Sr$_2$NF (strontium nitride fluoride) (space group Fd$\bar{3}$m); r²SCAN; bulk elastic modulus 62 GPa
NiPd$_2$F$_9$ (space group P321); r²SCAN+U; formation energy from the elements -1.6 eV atom⁻¹
TlBaVF$_6$ (space group P3m1); r²SCAN+U; mean Bader effective charge Q$_B$ of Tl 0.89 e; mean Bader effective charge Q$_B$ of Ba 1.76 e; mean Bader effective charge Q$_B$ of V 2.10 e; mean Bader effective charge Q$_B$ of F -0.79 e
CaAl$_2$Si$_2$ (space group P6$_3$/mmc); r²SCAN; Ca 3d partial density of states at the Fermi level per eV per Ca atom 0.14; Al 3p partial density of states at the Fermi level per eV per Al atom 0.050; Si 3p partial density of states at the Fermi level per eV per Si atom 0.18
LuPdGe (space group Imm2); r²SCAN; unscreened plasma frequency 3.14 eV; rms electron group velocity at E$_F$ 4.52 ×10⁵ m/s; ρ$_0$ × λ 25.9 ×10⁻¹⁶ Ω m²; minimum plasma frequency 2.19 eV; highest plasma frequency ω$_p$ in any direction 4.08 eV; ρλ along the most favorable axis 14.4 ×10⁻¹⁶ Ω m²
V$_4$OF$_{11}$ (space group P1); r²SCAN+U; volume per atom 13 Å³/atom
C$_8$H$_7$Cl$_4$N$_2$O$_2$ (space group P2$_1$/m); r²SCAN+rVV10; volume per atom 11 Å³/atom [expt.: volume = 11.99 Å³/atom (100 K, diffraction)]
Lu$_5$Si$_3$C (space group P6$_3$/mcm); r²SCAN; CIE L* 73; CIELAB red-green coordinate a* -4; b* (CIELAB color) -3; chroma (C*$_{ab}$) 5